| Crystal | Space group | Case | Theory | Remark | Result | observed |
|---|---|---|---|---|---|---|
| TaTiCN | P31m, no. 157 | - | r2SCAN | - | density of states within about 0.4 eV of the Fermi level 0.380 states/eV per atom | - |
| ordered Mg0.8Zn0.2O | R-3m, no. 166 | - | MACE-MPA-0 (machine-learned potential) | - | formation energy -2.55 eV per atom | - |
| Fe2InPb | Imm2 | - | HISS | - | density of states within about 0.4 eV of the Fermi level 0.279 states/eV per atom; spin polarisation near the Fermi level 4.38 %; largest spin moment on one atom 2.998 μB | - |
| Co2ZrSc | Cmmm, no. 65 | - | r2SCAN | - | volume 16.1 Å³ per atom | - |
| ordered Zr1.5Ti0.5FeAl3 | R3m, no. 160 | - | PBEsol+DMFT | - | largest lasting moment of a d shell in the paramagnet 1.051 μB; largest instantaneous moment of a d shell 2.008 μB; mass enhancement of the quasiparticles 1.517 | - |
| ZnNi2IrB | P4/mmm, no. 123 | - | r2SCAN | - | density 11.00 g/cm³; mean distance to the nearest neighbour 2.084 Å; lattice constant a 3.814 Å; lattice constant c 4.005 Å; mean distance from the Zn site to its 12 nearest neighbours 2.742 Å | - |
| VRuCoSi3 | R3m | at 6 GPa | PBEsol | - | volume 13.4 Å³ per atom | - |
| La4CS2 | Cmmm, no. 65 | - | PBEsol | - | resistivity at 300 K 45.7 μΩ cm | - |
| Ru2HfGe | Fm-3m, no. 225 | - | vdW-DF-C09 | - | density of states within about 0.2 eV of the Fermi level 0.104 states/eV per atom | - |
| GaZr2 | I4/mcm, no. 140 | - | r2SCAN+SOC | - | formation energy -0.54 eV per atom | formation enthalpy -160.2 kJ/mol (powder, high-temperature direct synthesis calorimetry) |
| SnInAg6 | Fm-3m, no. 225 | - | PET-OMat-S (machine-learned potential) | without LO-TO splitting | highest zone-center phonon frequency 145 cm⁻¹ | - |
| InCsBr2 | R-3m, no. 166 | - | PET-MAD-S 1.6 (machine-learned potential) | - | formation energy -1.45 eV per atom | - |
| In2YNaCl6 | R3, no. 146 | - | r2SCAN | - | theoretical band gap 4.04 eV | - |
| AlHg2CuSe4 | I-42m, no. 121 | - | HISS | - | theoretical band gap 1.37 eV | - |
| Ni4SnZr | F-43m, no. 216 | at 2.5 gigapascals | r2SCAN | - | volume 13.3 Å³ per atom | - |
| TlKO2 | P-3m1, no. 164 | - | PBEsol | - | mean electron effective mass 0.30 electron masses | - |
| In3GaAs3Sb | Pm | - | r2SCAN | without LO-TO splitting | highest zone-center phonon frequency 224 cm⁻¹ | - |
| PtRu2Nb | P4/mmm, no. 123 | - | HSE06 | - | elastic constant C13 227.0 GPa; elastic constant C33 458.1 GPa; elastic constant C44 242.6 GPa; Poisson's ratio (Hill average) 0.242; longitudinal speed of sound in a polycrystal 6.325 km/s; transverse speed of sound in a polycrystal 3.689 km/s | - |
| ordered Ba0.5Sr1.5AuO2I | Cm, no. 8 | - | r2SCAN | - | mean electronic relative permittivity 3.894; long-wavelength refractive index (mean over directions) 1.973 | - |
| PbAlRe | P4/nmm, no. 129 | - | r2SCAN | - | density 11.97 g/cm³; mean distance to the nearest neighbour 2.730 Å; lattice constant a 3.257 Å; lattice constant c 10.99 Å; mean distance from the Pb site to its 10 nearest neighbours 3.207 Å | - |
| lithium hydrosulfide | Ama2, no. 40 | - | PBE0 | - | volume 15.7 Å³ per atom | volume 15.90 Å³/atom (diffraction) |
| ordered Sn0.375Ge0.625 | P-4m2, no. 115 | -1.5% (110) biaxial strain | HISS | doubtful | theoretical smallest direct gap 0.369 eV | - |
| KLiMgTe2 | P3m1 | - | LDA+U | - | static dielectric constant 7.9 | - |
| PdPtRu2 | P4/mmm, no. 123 | - | r2SCAN | without LO-TO splitting | highest zone-center phonon frequency 208 cm⁻¹ | - |